First-principles data

Q: What does DFT-LDA give for Mg2 Pb1 Sc1 in P4/mmm, No. 123 (remark: without LO-TO splitting)?
A: The highest-frequency Γ mode without LO–TO splitting is 266 cm-1.

Task: estimate the HSE06 hybrid DFT result for Al2 Cu2 Ti1 in I4/mmm, No. 139 (remark: without LO-TO splitting).
Answer: highest-frequency Γ mode without LO–TO splitting 319 cm-1

Task: estimate the DFT-LDA result for Pb2SrS3 in P-3m1.
Answer: hole effective mass (harmonic mean over directions) 0.243 m_0

Task: estimate the rev-vdW-DF2 result for MgZn2F6 in P-31m.
Answer: calculated direct gap Eg,dir 4.545 eV

Task: estimate the r2SCAN meta-GGA result for CrGaV2O8 in C2/m.
Answer: electron effective mass m* 1.42 m_0

Task: estimate the GGA-PBEsol result for Al3 As1 Ga1 Sb3 in P3m1, No. 156.
Answer: average volume per atom 28 A^3/atom

Experiment gives NbTe2 (C2/m) a volume of 26.20 Å³/atom (diffraction).
Q: What does DFT-LDA give for 1T-niobium(IV) telluride?
A: The average volume per atom is 25 A^3/atom.

Task: estimate the DD-PBE0 result for PbCdBr2I2 in C2/m.
Answer: calculated Eg 3.7 eV

Q: What does OFR2 give for Ga1 Ni3 in Pm-3m, No. 221?
A: The average volume per atom is 11 A^3/atom.

Task: estimate the GGA-PBEsol result for Cu1 Ga1 Ni2 in P4/mmm, No. 123.
Answer: average volume per atom 11 A^3/atom

Q: What does HSE06 hybrid DFT give for Al2 Mg2 Mn1 Ru1 in Cmmm, No. 65?
A: The calculated Eg is 0.0 eV.

Q: What does DFT-LDA give for Ag3 Ti1 in I4/mmm, No. 139?
A: The calculated Eg is 0.0 eV.

Q: What does r2SCAN meta-GGA give for Cs2TiCl4Br2 in C2/m?
A: The theoretical density is 3.580 g/cm3, the mean NN distance is 2.677 Å, the a is 12.68 Å, the b lattice parameter is 7.341 Å, the cell length c is 6.133 Å and the β angle of the conventional unit cell is 90.45 °.

Q: What does SOGGA give for RuPd2NiGe2 in P-4m2?
A: The average volume per atom is 14 A^3/atom.

Q: What does WC give for Ag3 Ga1 in Pm-3m, No. 221?
A: The DOS within ~0.2 eV of EF is 0.331 states/eV per atom and the average vF is 10.81 10⁵ m/s.

Q: What does rVV10 give for copper(II) metasilicate (CuSiO₃) in Pmma, No. 51 (+3% [010] uniaxial strain) (remark: not the ground state)?
A: The lowest optical phonon frequency at Γ (imaginary shown as negative) is 44.93 cm-1.